First-principles data

cubic Ba₄As₃ [I4̄3d, No. 220] by MACE-MPA-0 (machine-learned potential) → volume per atom 39.7 Å3/atom
perovskite NaWO₃ by DFT-PBEsol → volume per atom 11.6 Å3/atom [expt.: volume = 11.41 Å³/atom (diffraction)]
tetragonal Ba₂ZrMnO₆ [P4/mmm, No. 123] by DFT-PBE (remark: not the ground state) → net magnetic moment μ 0.30 μ_B/atom
cubic Mn₃SnC [Pm3̄m, No. 221] by DFT-PBE → volume per atom 11.8 Å3/atom
tetragonal ScNbO₄ [P4̄m2, No. 115], using the YNbO₄ cell parameters by WC → calculated minimum direct band gap 2.058 eV [expt.: ScNbO4 (P2/c): optical gap = 4.8 eV (from a fit with excitons, not a Tauc plot, at room temperature, by diffuse reflectance, on a powder)]
monoclinic PbSi₅N₈ [Pm, No. 6] by GFN1-xTB (tight binding) (remark: doubtful) → conduction-band effective mass 1.62 m₀
trigonal Cd₂ZnTe₃ [P3m1, No. 156] by DFT-PBE → C33 68.55 GPa, C44 13.38 GPa, Poisson's ratio (Voigt–Reuss–Hill average) 0.320, polycrystalline transverse sound velocity 1.668 km s⁻¹, Debye temperature from elastic wave velocities 171.7 K
CoIr3Ni2Si3 [I-4m2] by DFT (r2SCAN) → net magnetic moment μ 0.32 μ_B/atom
Ti2Ni2AlSb [R3m] by DFT-PBEsol → formation enthalpy -0.60 eV/atom
rhombohedral Li₂TaNbO₆ [R3̄, No. 148], under uniaxial strain of +1% in the [112̄0] direction by DFT-PBEsol → ⟨ε_⊥⟩ -0.214 %
tetragonal Fe₅B₂Si [I4/mcm, No. 140], under uniaxial strain of +1.5% in the [001] direction by RPBE → DOS within ~0.4 eV of E_F 0.815 states/eV per atom, spin polarisation in the vicinity of the Fermi level -41.01 %, maximum local spin moment 2.114 μB
cubic BaZrO3 [Pm-3m], -1% biaxial strain in the (111) plane by GW (G0W0 from PBEsol) → calculated minimum direct band gap 4.893 eV [expt.: unstrained BaZrO3 (cubic perovskite, Pm-3m): smallest direct gap = 4.86 eV (UV-visible transmittance)]